PBEsol run on RuHfSe4 in No. 123 finished: N(E) within ~0.2 eV of E_F = 0.361 states/eV per atom
HSE06@PBE run on ordered Ga0.5Al0.5N in No. 156 finished: calculated smallest direct gap = 3.709 eV
PBEsol run on Ag2LiO6 in No. 150 finished: theoretical density = 5.689 g/cm³, mean nearest-neighbor separation = 1.927 Å, a-axis lattice constant = 5.259 Å, cell length c = 3.883 Å, avg. 1NN shell distance (O site) = 1.957 Å
PBEsol run on ordered YPt4Ga0.5Al0.5 in No. 65 finished: N(E) within ~0.4 eV of E_F = 0.390 states/eV per atom
LDA run on Mg4CaO5 in Immm finished: lowest ω_opt(Γ) (< 0 if imaginary) = 154.0 1/cm
PET-OMat-S (machine-learned potential) run on Al3P2As in No. 156 finished: enthalpy of formation = -0.57 eV atom⁻¹
PBEsol run on PbTi2SnO6 in P4/mmm, at 3 GPa finished: ΔV/V_0 = -1.499 %
r2SCAN run on Pb4Au in No. 68 finished: theoretical density = 11.69 g/cm³, mean nearest-neighbor separation = 2.966 Å, a-axis lattice constant = 6.971 Å, unit cell dimension b = 12.23 Å, cell length c = 6.836 Å, mean bond length between the Pb site and its 4 nearest neighbours = 3.131 Å
PBEsol run on NbTaO5 in No. 12, C2/m-type order, 0% pairs of dissimilar atoms (remark: doubtful: it includes the strain energy of another functional's geometry) finished: enthalpy of formation = -2.69 eV atom⁻¹
PBEsol run on NaRbCO3 in No. 156, uniaxial strain ε = -0.5% along [0001] finished: calculated smallest direct gap = 2.976 eV
PBE run on VMoSSe3 in No. 156, +2% (0001) biaxial strain finished: magnetic moment = 0.13 μB/atom
PET-OMat-S (machine-learned potential) run on TaHfC2 in No. 115 (remark: without LO-TO splitting) finished: highest-frequency Γ mode without LO–TO splitting = 709 1/cm
rigid-ion Morse (force field) run on ordered Sn0.5Si0.5O2 in No. 3 finished: lowest ω_opt(Γ) (< 0 if imaginary) = 23.61 1/cm
PBE+D3(BJ) run on TaWS2Se2 in P-6m2 finished: a-axis lattice constant = 3.283 Å, cell length c = 12.41 Å, theoretical density = 8.416 g/cm³, mean nearest-neighbor separation = 2.502 Å
PBE run on TaS2, two-dimensional crystal (remark: without LO-TO splitting) finished: highest-frequency Γ mode without LO–TO splitting = 385 1/cm
PBEsol run on pyrochlore Mn2Y2O7, -1.5% (001) biaxial strain finished: maximum local spin moment = 2.760 Bohr magnetons, ΔE vs. the undeformed cell = 6.355 meV atom⁻¹, mean in-plane stress σ_∥ (positive = tensile) = -6.011 GPa
AM05 run on SiO2 in No. 15 finished: effective mass of electrons = 0.56 mₑ [expt.: SiO2 (amorphous): electron mass 0.5 m_e (film, tunnelling effective mass, thermally grown thin oxide, Fowler-Nordheim tunnelling)]
PBE run on Ti2HfSiO8 in No. 12, -2% (001) biaxial strain finished: atomic volume = 10.2 Å^3/atom
PET-MAD-S 1.6 (machine-learned potential) run on VTiHf3N5 in No. 44, uniaxial strain ε = +1% along [010] finished: ΔE vs. the undeformed cell = 1.553 meV atom⁻¹, σ (uniaxial, tension positive) = 4.744 GPa
PET-OMAD-S (machine-learned potential) run on ilmenite NbNaO3 finished: atomic volume = 12.9 Å^3/atom [expt.: volume 12.83 Å³/atom (diffraction)]
HSE06@PBE run on Zn2Na2CSe in No. 99, uniaxial strain ε = -2.4% along [001] finished: calculated band gap = 1.32 eV
MACE-MPA-0 (machine-learned potential) run on PtK2H6 in No. 225 finished: G_Hill = 9.28 GPa, modulus of elasticity (Hill average) = 24.50 GPa, c11 = 36.94 GPa, c12 = 15.46 GPa, c44 = 8.42 GPa, Poisson's ratio from the Hill-averaged bulk and shear moduli = 0.320
PBE run on TiSi2O6 in No. 5, (001)-plane biaxial strain: -3%, cell clamped out of plane finished: reciprocal of the direction-averaged inverse hole effective mass = 2.750 mₑ, ΔE vs. the undeformed cell = 6.278 meV atom⁻¹, mean in-plane stress σ_∥ (positive = tensile) = -2.023 GPa
PET-OMAD-S (machine-learned potential) run on ordered Cd0.5Zn0.5O in No. 156, -2.4% (0001) biaxial strain finished: lowest ω_opt(Γ) (< 0 if imaginary) = 57.35 1/cm